Calculations on cubic strontium tin oxide in Pm-3m with HSE06 yield a calculated E$_{gap}$ of 2.8 eV. In experiments on SrSnO3 (perovskite, Pnma), the optical gap is 4.06 eV.
With LDA, we obtain for Sb in Pm-3m (at 4 GPa) a volume of 27 Å³/atom. Experimentally, Sb (Pm-3m) at ambient pressure has a volume of 31.55 Å³/atom (diffraction).
With PBE, we obtain for KNaZn$_{2}$F$_{6}$ in Fm-3m (remark: doubtful) a hole effective mass m$_{h}$* harmonically averaged over directions of 1.138 m₀.
With PBE, we obtain for GaAlPSb in P3m1 a formation energy from the elements of -0.3 eV/atom.
With PET-OMat-S (machine-learned potential), we obtain for BaAl$_{4}$ in I4/mmm (under 6 GPa) a volume of 22 Å³/atom.
With PET-OMat-S (machine-learned potential), we obtain for InTe in Fm-3m (-1.2% biaxial strain in the (001) plane) a volume of 31 Å³/atom. Measurements on unstrained InTe (Fm-3m) find a volume of 29.22 Å³/atom (diffraction).
With PET-OMat-S (machine-learned potential), we obtain for NiAg$_{2}$Cu$_{4}$ in I4mm a modulus of rigidity (Hill average) of 30.00 GPa, a Hill Young's modulus E$_{H}$ of 83.38 GPa, an elastic stiffness coefficient c$_{11}$ of 152.7 GPa, an elastic stiffness coefficient c$_{12}$ of 102.1 GPa, an elastic stiffness coefficient c$_{13}$ of 123.3 GPa and an elastic stiffness coefficient c$_{33}$ of 131.3 GPa.
With rev-vdW-DF2, we obtain for Mg$_{3}$H$_{4}$O$_{5}$ in P-3m1 a hole effective mass m$_{h}$* harmonically averaged over directions of 1.246 m₀.